At the r2SCAN meta-GGA level, RhAu2Ga8 (C2/m) shows a spectral width of the indefinite-permittivity range of 0.00 eV and a mean imaginary part of the interband dielectric function from 800 to 2500 nm of 64.
According to r2SCAN meta-GGA, CsReC3N3 (Fm-3m) has a mean atoms-in-molecules (AIM) charge on Cs of 0.92 e, a mean atoms-in-molecules (AIM) charge on Re of 1.81 e, a mean atoms-in-molecules (AIM) charge on C of 0.63 e and a mean atoms-in-molecules (AIM) charge on N of -1.54 e.
According to r²SCAN+rVV10, UK2Te2Se (C2/m) has a U local moment of 2.14 μ_B, a Te local moment of -0.10 μ_B and a Se local moment of -0.08 μ_B.
According to r2SCAN meta-GGA, HfCoRuGa (F-43m) has an absorption cross section per unit volume of a small sphere in water from 400 to 700 nm of 11 μm²/μm³ and an absorption cross section per unit volume of a small sphere in water from 700 to 1350 nm of 3.2 μm²/μm³.
At the r²SCAN shifted to the HSE06 gap with spin–orbit coupling level, PbCaLi2Cl6 (R3) shows a no(589 nm) of 1.90 and a real part of the refractive index for E ∥ c at 589 nm of 1.87.
According to r²SCAN+rVV10, HoAgKCl5 (C2/c) has a shortest Ag–Cl distance of 2.55 Å, a shortest Ho–Cl distance of 2.59 Å and a shortest K–Cl distance of 3.04 Å.
According to r2SCAN meta-GGA, Ru2CoLa2 (Immm) has a lightness (L*) of 79, a CIE 1976 a* coordinate of 1, a color parameter b* of -1 and a CIELAB chroma C* of 2.
According to r2SCAN meta-GGA, GdNbO4 (I41/a) has a calculated minimum direct band gap of 4.55 eV. Measurements on GdNbO4 (C2/c) find an optical gap of 4.93 eV (from a fit that allows for excitons, at an unstated temperature, by diffuse reflectance, on a powder).
According to r2SCAN meta-GGA, BaPdPtAs2 (I4/mmm) has an intraband plasma frequency of 3.87 eV, a √⟨v_F²⟩ of 5.66 ×10⁵ m/s, a ρ0 × λ of 20.4 ×10⁻¹⁶ Ω m², a min. plasma freq. of 1.91 eV, a largest principal value of ωp of 4.54 eV and a resistivity–mean free path product along the best axis of 15.2 ×10⁻¹⁶ Ω m².
At the r2SCAN meta-GGA level, Pt6Ca2Sb (C2/m) shows an interband ε2 at 0.5 eV of 56, an interband ε2 at 0.75 eV of 47, an interband ε2 at 1 eV of 42, an interband ε2 at 1.25 eV of 37, an interband ε2 at 1.5 eV of 30 and an interband ε2 at 2 eV of 18.
According to r2SCAN meta-GGA, In2PdRh3Y2 (P3m1) has a bulk modulus B0 of 120 GPa.
At the r2SCAN meta-GGA level, In5Fe2Hf4 (P2/m) (remark: metallic, and in good metals electrons carry most of the heat) shows a bulk/shear modulus ratio of 1.66, a longitudinal elastic wave velocity (vl) of 4.12 km s⁻¹, a transverse elastic wave velocity vt of 2.38 km s⁻¹, a mean sound velocity vm of 2.65 km s⁻¹, a Debye temp. of 290 K and a minimum lattice thermal conductivity of 0.67 W m-1 K-1.